Ca₃TeSe₂ [P-3m1] by HSE06 -> electronic dielectric constant 5.31, refractive index (RI) 2.30, double refraction 0.011, reflectance in the transparent region below the gap 0.156, high-frequency polarizability α∞ 23.4 Å³ per formula unit
Ra₂MnCl₆ [P2₁/c], at 300 K by r²SCAN+U+rVV10 -> phonon thermal conductivity 0.81 W m-1 K-1, lattice contribution to thermal conductivity in the isotopically pure limit 0.81 W m-1 K-1, κ_lat (grain size 100 nm) 0.63 W m-1 K-1, thermal diffusivity α (lattice only) 0.59 mm²/s, volumetric specific heat at constant volume 1.37 MJ/(m³ K), Cv-weighted anharmonic phonon linewidth as % of frequency 4.7
Li₂MgSiO₄ [P2₁/c], holes by HSE06 with spin–orbit coupling (remark: The holes are so heavy that they may hop rather than move in bands, which the calculation assumes) -> thermopower at 600 K for a doping level of 1e+18 cm⁻³ 811 μV/K, thermopower at 600 K for a doping level of 1e+19 cm⁻³ 613 μV/K, thermopower at 600 K for a doping level of 1e+20 cm⁻³ 415 μV/K, thermopower at 600 K for a doping level of 1e+21 cm⁻³ 216 μV/K
V₂MoSiO₆ [P1], at 600 K by r²SCAN+U -> frequency ω at which the normalized cumulative κL of 100 nm grains reaches 50% 110 cm^-1, frequency ω at which the normalized cumulative κL of 100 nm grains reaches 90% 208 cm^-1
Cu2ZnSnS4 [I-42m], electrons by HSE06 with spin–orbit coupling -> thermopower at 300 K for a doping level of 1e+18 cm⁻³ -273 μV/K, thermopower at 300 K for a doping level of 1e+19 cm⁻³ -108 μV/K, thermopower at 300 K for a doping level of 1e+20 cm⁻³ -34 μV/K
Li₂CdSiO₄ [Pnma] by r2SCAN -> phonon contribution to the Helmholtz free energy (T = 50 K) 81 meV/atom, phonon contribution to the Helmholtz free energy (T = 100 K) 80 meV/atom, phonon contribution to the Helmholtz free energy (T = 200 K) 72 meV/atom, phonon contribution to the Helmholtz free energy (T = 298 K) 58 meV/atom, phonon contribution to the Helmholtz free energy (T = 600 K) -17 meV/atom, phonon contribution to the Helmholtz free energy (T = 1000 K) -170 meV/atom
SrCaGaGeN [P2₁/m] by r²SCAN with spin–orbit coupling (remark: The undoped crystal's own electrons and holes change the coefficient by 10 μV/K or more up to 10¹⁸ per cm³ at 300 K, up to 10¹⁹ at 600 K and up to 10²⁰ at 900 K, and the second set's often at heavier doping and lower temperature too. Those values hang on the gap, and on giving electrons and holes the same relaxation time. r2SCAN usually makes a gap too narrow. HSE06 gives these bands a gap of 0.49 eV) -> undoped Seebeck coefficient at 300 K in the density-of-states scattering model 350 μV/K, undoped Seebeck coefficient at 600 K in the density-of-states scattering model 206 μV/K, undoped Seebeck coefficient at 900 K in the density-of-states scattering model 163 μV/K
Sr4SbNTe [Cmcm], at 300 K by r²SCAN+rVV10 -> phonon thermal conductivity 2.0 W m-1 K-1, lattice contribution to thermal conductivity in the isotopically pure limit 2.0 W m-1 K-1, κ_lat (grain size 100 nm) 1.5 W m-1 K-1, thermal diffusivity α (lattice only) 1.6 mm²/s, volumetric specific heat at constant volume 1.27 MJ/(m³ K), Cv-weighted anharmonic phonon linewidth as % of frequency 2.6
In2SbP [I-42d] by r²SCAN and r²SCAN+rVV10 -> electronic dielectric constant 12.4, ionic dielectric constant 2.72, refractive index (RI) 3.53, double refraction 0.033, reflectance in the transparent region below the gap 0.311, high-frequency polarizability α∞ 22.5 Å³ per formula unit
benitoite-type BaSnSi₃O₉ by r2SCAN -> (s11 + s12) at T = 0 K 5.30 1/TPa, S13 at 0 K -2.21 1/TPa, S33 at 0 K 6.86 1/TPa
Sr₂GaTaO₆ [I4/m], n-type conduction by HSE06 with spin–orbit coupling -> largest ratio of power factor to scattering time at 300 K with a thermopower of at least 100 μV/K in magnitude 10 ×10¹⁰ W/(m K² s)
HfPN3 [C2/c] by r2SCAN -> Hf a-axis RMS displacement at 298 K 0.069 Å, √⟨u_b²⟩ of Hf at 298 K 0.056 Å, u_rms,∥c(Hf, 298 K) 0.055 Å, P a-axis RMS displacement at 298 K 0.049 Å, √⟨u_b²⟩ of P at 298 K 0.054 Å, u_rms,∥c(P, 298 K) 0.051 Å
MnHf₄(PO₄)₆ [R-3] by r²SCAN+U -> first moment of the normalized manganese partial phonon density of states 139 cm^-1, first moment of the normalized hafnium partial phonon density of states 165 cm^-1, first moment of the normalized phosphorus partial phonon density of states 662 cm^-1, first moment of the normalized oxygen partial phonon density of states 510 cm^-1
forsterite (Mg₂SiO₄) by r2SCAN -> Fröhlich α (electrons) 1.86, e⁻ polaron binding energy 163 meV, electron polaron mass 0.61 m_0, hole–LO-phonon Fröhlich coupling αh 4.47, polaron binding energy for holes 409 meV, polaron effective mass mp* (holes) 8.7 m_0
chalcopyrite CuFeS₂, at 300 K by r2SCAN -> cubic anharmonic force as a percentage of the harmonic force at classical thermal displacements 23, 4ph percentage of the scattering rate of heat-carrying modes 20, tunnelling contribution as a percentage of thermal conductivity 1
MnPt [P4/mmm] by PBEsol -> a-axis resistivity at 300 K 10 uOhm cm, resistivity ρc at T = 300 K 13 uOhm cm [measured: resistivity 21 μΩ cm (polycrystal, 300 K)]
Sr3Te2Se [Immm] by r²SCAN+rVV10 -> phonon cutoff frequency 182 cm^-1, highest long-wavelength LO phonon frequency ωLO 182 cm^-1, phonon band centre 104 cm^-1, Debye temperature ΘD based on the mean phonon frequency ⟨ω⟩ 200 K, largest frequency gap in the phonon band structure 0 cm^-1, E_ZPE 19.4 meV/atom
BaTeO₄ [P2₁/c], n-type conduction by HSE06 with spin–orbit coupling -> thermopower at 600 K for a doping level of 1e+18 cm⁻³ -512 μV/K, thermopower at 600 K for a doping level of 1e+19 cm⁻³ -316 μV/K, thermopower at 600 K for a doping level of 1e+20 cm⁻³ -138 μV/K, thermopower at 600 K for a doping level of 1e+21 cm⁻³ -35 μV/K
Nd₅Sb₃ [P6₃/mcm] by r2SCAN -> TCR at 300 K 0.34 % per K, volume resistivity at 77 K 14 uOhm cm, resistivity of a 8 nm nanowire along the most favorable of the three axes at 300 K 47 uOhm cm, 300 K current-weighted mean free path of conduction electrons 3.5 nm, transport relaxation time τtr (Drude model, 300 K) 8.9 fs, κel at 300 K from the Wiedemann–Franz relation 10 W m-1 K-1
Sn₂IF₃ [C222₁] by r2SCAN (remark: signs depend on the cell's orientation) -> piezoelectric strain tensor component d14 -13.1 pC/N, piezoelectric strain tensor component d25 -1.4 pC/N, piezoelectric strain tensor component d36 7.8 pC/N
RbCl [Pm-3m], at 300 K by r²SCAN+rVV10 -> frequency at 50% cumulative lattice thermal conductivity 41 cm^-1, frequency at 90% cumulative lattice thermal conductivity 102 cm^-1
CdZnGe2As4 [I-4], at 300 K by r2SCAN -> cubic anharmonic force as a percentage of the harmonic force at classical thermal displacements 17, 4ph percentage of the scattering rate of heat-carrying modes 10, tunnelling contribution as a percentage of thermal conductivity 1
SnNb₃(PO₄)₆ [R3] by PBEsol+U (remark: has imaginary modes) -> electronic dielectric constant 3.41, refractive index (RI) 1.85, double refraction 0.020, reflectance in the transparent region below the gap 0.088, high-frequency polarizability α∞ 52.0 Å³ per formula unit, frequency of the highest polar LO mode 1224 cm^-1
Sr₂LaBiO₆ [P2₁/c] by r2SCAN -> Sr a-axis RMS displacement at 298 K 0.094 Å, √⟨u_b²⟩ of Sr at 298 K 0.088 Å, u_rms,∥c(Sr, 298 K) 0.098 Å, La a-axis RMS displacement at 298 K 0.076 Å, √⟨u_b²⟩ of La at 298 K 0.072 Å, u_rms,∥c(La, 298 K) 0.079 Å